Computed values

SbGaSe2Te [No. 12] | LDA (remark: doubtful: it includes the strain energy of another functional's geometry) | formation energy -0.21 eV/atom
SiP2 [No. 55], freestanding sheet, 2-layer stack | PBE+D3(BJ) | electron affinity 4.22 eV
ordered Sn0.5Ge0.5N [No. 46], (010)-oriented surface, 3.8 Å slab | optB88-vdW | surface energy 1.08 J/m2
SnPtS2Se2 [No. 6] | rev-vdW-DF2 | mean electron effective mass 0.49 m_e
TaMoN2 [P-3m1] | GGA-PBEsol | density of states within about 0.2 eV of the Fermi level 0.393 states/eV per atom | mean Fermi velocity 6.184 10⁵ m/s | shear modulus (Hill average) 228.5 GPa | Young's modulus (Hill average) 567.0 GPa | elastic constant C11 578.8 GPa | elastic constant C12 238.9 GPa
In2GaAlP4 [No. 8], neutral P-site vacancy (site 7 of 8), 32-atom cell, chemical potentials of the pure elements | r²SCAN+rVV10 (remark: doubtful: it includes the strain energy of another functional's geometry) | formation energy 2.70 eV
MgBi2O6 [P42/mnm], (100) surface, 4.9 Å film | GGA-PBEsol | electron affinity 6.98 eV
CsK [P4/mmm], (110) surface, 12.2 Å film | GGA-PBEsol | mean distance to the nearest neighbour 4.769 Å | distance between the film's outermost nuclei 8.310 Å | shortest distance between two atoms 4.707 Å
InGaTe5 [No. 82], (100)-oriented surface, 11.9 Å slab | GGA-PBEsol | mean distance to the nearest neighbour 2.693 Å | distance between the film's outermost nuclei 10.77 Å | shortest distance between two atoms 2.585 Å
ordered Ge0.5Si2.5N4 [No. 82], Ga-on-Si substitution (site 2 of 2), 1 in every 20 substituted | GGA-PBEsol | theoretical widest gap near the Fermi level 3.368 eV | theoretical gap between filled and empty levels 0.000 eV
Ir2RhAl3 [P-3m1] | LAK | volume 13.6 Å³/atom
ordered Ta0.6Nb0.4C [No. 12], neutral Ta-site vacancy (site 2 of 2), cell size N_atoms = 30 | r²SCAN | mean outward shift of the defect site's first shell of neighbours 0.053 Å | largest shift of a host atom 0.152 Å
Al5GaSb6 [No. 8] | r²SCAN | theoretical smallest direct gap 1.328 eV
NbRu2Al [No. 123], (110)-oriented surface, 6.5 Å slab | GGA-PBEsol (remark: doubtful: it includes the strain energy of another functional's geometry) | surface energy 2.55 J/m2
Hf2Zr2CN3 [No. 160], (11-20)-oriented surface, 6.4 Å slab | r²SCAN | work function 3.14 eV
InGaTe2, neutral Te vacancy (next to 3 Ga) in a sheet, 36-atom cell, from the pure elements | r²SCAN+SOC (remark: doubtful: it includes the strain energy of another functional's geometry) | formation energy 3.06 eV
GeSi11 [No. 8], neutral Si-site vacancy (site 9 of 11), cell size N_atoms = 36 | optB88-vdW | theoretical gap between filled and empty levels 0.000 eV
K12C2TeSe [No. 10] | GGA-PBEsol (remark: doubtful) | lattice constant c 14.28 Å
ZrTiO4 [Pmn21], (100) surface, 7.8 Å film | HSE | theoretical smallest direct gap 5.522 eV; vs experiment: bulk ZrTiO4 (alloy, Pbcn): band gap 3.65 eV (diffuse reflectance at room temperature)
CSi3 [No. 156] | MACE-MPA-0 (machine-learned potential) | formation energy 0.25 eV/atom
NiPd, (110) film, about 8 Å thick ({100} on the underlying cubic axes) | optB88-vdW | work function 5.29 eV
LaNiSi [No. 109], (110)-oriented surface, 5.8 Å slab | r²SCAN | work function 3.24 eV
Mg2GeSiN4 [Pc], O substituting for N (site 3 of 4), 1 in 16 | GGA-PBE | lattice constant a 5.161 Å | lattice constant b 5.444 Å | lattice constant c 8.286 Å | mean distance from the doped site to its 4 nearest neighbours 2.027 Å | change in volume per atom 1.295 %
HfTa2Ge2Si4 [C222] | GGA-PBEsol (remark: without LO-TO splitting) | highest zone-center phonon frequency 396 cm-1